DFT results

Crystal & Symmetry & Case & Functional & Remark & net magnetization [μB per atom] & experiment \\
\hline
In$_{4}$MnPd$_{5}$ & #123 & same cell size and shape as Mg$_{4}$MnPd$_{5}$ & r2SCAN & doubtful: two programs disagree under PBEsol & 0.43 & - \\
Co4N & Pm-3m & +0.75% biaxial strain in the (001) plane & GAM & - & 1.38 & - \\
MnPtTiZn & #119 & - & OFR2 & - & 0.00 & - \\
Ni$_{2}$PdPt$_{2}$Ru & #123 & +2% equibiaxial strain in (001) & WC & - & 0.22 & - \\
TaNi7 & Fm-3m & - & WC & doubtful & 0.09 & - \\
post-perovskite CaO$_{3}$Rh & - & - & HSE06 & - & 0.20 & - \\
Cu$_{2}$InU$_{2}$ & #127 & - & rev-vdW-DF2+SOC & not the ground state & 1.02 & - \\
CuGd$_{2}$O$_{4}$ & #139 & -1.6% axial strain in the [100] direction & PBEsol & - & 2.00 & - \\
B$_{4}$Mn & #71 & +1.5% [001]/[100] shear strain & r2SCAN & - & 0.13 & - \\
MnS$_{6}$Y$_{2}$Zr & #146 & parallel magnetic moments & PBEsol+SOC & - & 0.50 & - \\
CrFeIr$_{2}$ & #47 & +1% equibiaxial strain in (001) & TM & doubtful & 0.50 & - \\
Cu$_{3}$Mn$_{3}$Se$_{8}$ & #166 & 120° magnetically ordered state & LDA & - & 0.00 & - \\
FeGaIrNi & #216 & - & r²SCAN+rVV10 & - & 1.00 & - \\
Co$_{4}$FeZr & #216 & -3.6% equibiaxial strain in (001) & r2SCAN & - & 1.44 & - \\
MnNi$_{7}$ & #225 & at 8 GPa & LDA & - & 0.84 & - \\
FeHf$_{2}$Ir$_{3}$ & #65 & - & PBEsol & - & 0.35 & - \\
NiWO4 & P2/c & at 2 GPa & HSE06 & - & 0.33 & - \\
NiAl2S4 & C2/m & - & AM05 & - & 0.00 & - \\
BaMoSe$_{3}$ & #194 & - & optB88-vdW+SOC & - & 0.27 & - \\
Mn$_{3}$SiTe$_{4}$ & #121 & - & HSE06 & not the ground state & 1.79 & - \\
Pt$_{2}$Pu$_{2}$Sn & #127 & - & r²SCAN-L & - & 2.00 & - \\
AsCuFeS$_{6}$Sb & #146 & - & r²SCAN-L & - & 0.09 & - \\
Hf2CoPd3Ge3 & Amm2 & on the lattice of Ti2CoPd3Ge3 & r2SCAN & - & 0.18 & - \\
As$_{2}$CoU & #129 & - & LDA+SOC & doubtful & 0.03 & net moment 0.45 μB/atom (roughly) \\
CrMg$_{2}$N$_{4}$Ta & #10 & - & TASK & - & 0.00 & - \\
Co$_{7}$Ru$_{2}$Y$_{3}$ & #166 & - & HSE06 & - & 1.31 & - \\
Cl$_{6}$CsFeMn & #163 & - & SOGGA & not the ground state; doubtful: the smearing may have much effect on the result & 1.07 & - \\
Cl$_{6}$GaInMn & #149 & magnetic moments reversed on every other (0001) plane & vdW-DF-C09 & - & 0.00 & - \\
FePt3Ni12 & P4/mmm & - & r2SCAN & - & 0.82 & - \\
MgMnRh$_{2}$ & #166 & - & HSEsol & - & 0.00 & - \\
CFeGaLa$_{2}$ & #123 & same cell size and shape as Sc$_{2}$FeGaC & PBEsol & - & 0.00 & - \\
D019 GeMn$_{3}$ & - & +1.5% axial strain in the [0001] direction & LDA & - & 1.72 & unstrained GeMn3 (D0_22, I4/mmm): saturation moment per atom 0.23 μB (298 K, composition Mn3.4Ge) \\